Crystal; Space group; Case; Functional; V/N [Å³ per atom]; observed
SnO2; P3121; -; DFT-r2SCAN; 16.7; SnO2 (P42/mnm): volume 11.92 Å³/atom (diffraction)
PtSnO4; Cmmm, #65; -; DFT-HSE06; 11.4; -
Sc3Ti5N8; R-3m, #166; -; DFT-r2SCAN; 10.1; -
cubic Laves phase HfNi2; -; -; DFT-r2SCAN; 13.4; volume 13.72 Å³/atom (diffraction)
GeAs2Se4; R-3m, #166; -; vdW-DF-cx; 22.2; -
Mg2Zr5O12; P-1, #2; -; DFT-r2SCAN; 11.7; -
CuHg2BS4; I-42m, #121; -; r2SCAN+D4; 19.2; -
Ca2Pt2Ag; Immm, #71; -; DFT-r2SCAN; 21.6; -
Ca3AuN; Pm-3m; -; DFT-r2SCAN; 22.2; volume 22.42 Å³/atom (diffraction)
SbCl5; P6_3/mmc, #194; -; rev-vdW-DF2; 31.2; volume 31.50 Å³/atom (diffraction)
LaNi2Al3; P6/mmm, #191; -; DFT-r2SCAN; 16.8; LaNi2Al3 (Cmcm): volume 17.06 Å³/atom (diffraction)
CdSiN2; I-42d, #122; -; DFT-r2SCAN; 11.8; -
RhAs2; P2_1/c, #14; -; DFT-r2SCAN; 17.5; -
Ti6TlBi; Amm2; -; DFT-r2SCAN; 18.7; -
Li3Ir; Pnma, #62; -; DFT-r2SCAN; 14.1; -
Pd2Ga3; P-3m1; no spin; DFT-r2SCAN; 16.2; -